KAg3Te2 (C2/m): calculated and measured properties

Volume
- experiment: 27.66 Å³/atom (diffraction)
- calculated, PET-OMat-S+D3(BJ) (machine-learned potential): 26.47 Å³/atom
- calculated, r2SCAN: 27.99 Å³/atom
- calculated, r2SCAN+rVV10: 27.08 Å³/atom
- calculated, HSEsol: 27.17 Å³/atom
- calculated, PET-MAD-S 1.6+D3(BJ) (machine-learned potential): 26.9 Å³/atom
- calculated, PBEsol: 26.57 Å³/atom